Calculated properties

HSE gives Dy12TiSi11O41 in Cm (remark: 4f levels left out) a theoretical bandgap of 5.09 eV.

HSE gives SnGe9 in I-4 a theoretical bandgap of 0.47 eV. Experimentally, Ge0.9Sn0.1 (alloy, Fd-3m) has a smallest direct gap of 0.53 eV (film, 59 nm, 82 K, photovoltage spectroscopy).

r²SCAN predicts that GdAl23TiGe5O48 in P1 has a theoretical bandgap of 3.15 eV.

HSEsol gives In3SbO7 in P-1 a theoretical bandgap of 2.76 eV.

HSE predicts that CdSiO3 in P-1 has a theoretical bandgap of 4.43 eV. As measured, CdSiO3 (P21/c) has a band gap of 5.1 eV (powder, 10 K, synchrotron UV-VUV luminescence excitation edge).

r2SCAN+rVV10 gives NbSbO5 in Cc a theoretical bandgap of 3.06 eV.

HSE gives Mg9Sb2AsN3 in Cmmm a theoretical bandgap of 1.66 eV.

HSE predicts that Rb2BaO2 in P-3m1 has a theoretical bandgap of 2.41 eV.

HSE gives Co2As2O7 in P21/c a theoretical bandgap of 3.04 eV.

r2SCANh gives ordered Mg1.75Cd0.75Zn0.5As2 in Pmm2 a theoretical bandgap of 1.33 eV.

HSE predicts that Ag14Hg6TcSi7O28 in C2 has a theoretical bandgap of 0.00 eV.

HSE gives K2CaSnO4 in C2/m a theoretical bandgap of 3.99 eV.